DFT results

Crystal  Symmetry  Case  Functional  Remark  Result  experiment
Ra2LaOsO6  Fm-3m, no. 225  +3% biaxial strain in the (001) plane, other dimensions held  r²SCAN  -  largest atomic spin magnetic moment 2.162 μB; median photon energy of the optical transitions 7.114 eV; strain-induced change in total energy 26.71 meV per atom; mean in-plane stress σ∥ (positive = tensile) 8.327 GPa  -
MnFeO2F2  Pmc21, no. 26  -  PBE+U  -  largest atomic spin magnetic moment 4.290 μB  -
rosiaite-type NiSb2O6  P-31m  at 3 GPa  LDA  -  largest atomic spin magnetic moment 1.596 μB  NiSb2O6 (P42/mnm) at ambient pressure: ordered moment = 1.6 μB (for Ni, 1.5 K, neutron powder diffraction)
HgCoC4N4Se4  I-4, no. 82  +1.6% biaxial strain in the (001) plane, other dimensions held  LDA  -  largest atomic spin magnetic moment 2.377 μB  -
CrAlF6  P4/mmm, no. 123  spins parallel  PBEsol  -  largest atomic spin magnetic moment 2.294 μB  -
Mn3FeSn2F12  C2, no. 5  -  rev-vdW-DF2+U  -  largest atomic spin magnetic moment 4.683 μB  -
C12H14MnN4O14  P-1, no. 2  -  HSE06  -  largest atomic spin magnetic moment 4.205 μB  -
K2VI5Br  I4mm, no. 107  -  r²SCAN  -  largest atomic spin magnetic moment 1.365 μB  -
MnSnCl6  P312, no. 149  on the lattice of MgSnCl6  r²SCAN  -  largest atomic spin magnetic moment 4.407 μB  -
GdSbSO2  Cm, no. 8  -  SOGGA11  -  largest atomic spin magnetic moment 6.768 μB  -
C4H12Br2CuN20  P4nc  on the lattice of C4H12Cl2CuN20  PBEsol+D3(BJ)  -  largest atomic spin magnetic moment 0.597 μB  -
Ag2CoSiTe4  I-42m, no. 121  +2.4% biaxial strain in the (001) plane  HSE06  -  largest atomic spin magnetic moment 2.522 μB  -
rhodochrosite (MnCO3)  R-3c, no. 167  -2% uniaxial strain along [0001]  LDA  -  largest atomic spin magnetic moment 4.498 μB  unstrained MnCO3 (calcite, R-3c): ordered moment = 5 μB (for Mn)
NiRe2O8  P-3, no. 147  spins parallel  HSE12s  -  largest atomic spin magnetic moment 1.793 μB  -
CaNi2O3  Pmmn, no. 59  on the lattice of CaCu2O3  HSE06  -  largest atomic spin magnetic moment 0.031 μB  -
VTi2Pt2S10  P-3m1, no. 164  on the lattice of VSn2Pt2S10  LDA  -  largest atomic spin magnetic moment 1.228 μB  -
MgMnSe2  P-4m2, no. 115  at 3 GPa  TPSSh  -  largest atomic spin magnetic moment 4.400 μB  -
UNCl  P4/nmm, no. 129  -  LDA+U  -  largest atomic spin magnetic moment 1.994 μB  -
U3O8  P-31m, no. 162  -  PBEsol  -  largest atomic spin magnetic moment 0.762 μB  -
Mn2CrSnS6  R3, no. 146  -  HISS  -  largest atomic spin magnetic moment 4.408 μB  -
Sr2FeAsO6  I4/m, no. 87  spins alternating (110) planes  HSE06  -  largest atomic spin magnetic moment 4.168 μB; median photon energy of the optical transitions 9.505 eV  -
Mn4SnSb3  P-6m2  spins parallel  r²SCAN  -  largest atomic spin magnetic moment 3.877 μB  -
Ag2FeGeSe4  Pmn21, no. 31  -  optB88-vdW  not the ground state  largest atomic spin magnetic moment 3.069 μB  -
BaAl2Mn2O8  P-3, no. 147  -  r²SCAN  -  largest atomic spin magnetic moment 2.629 μB  -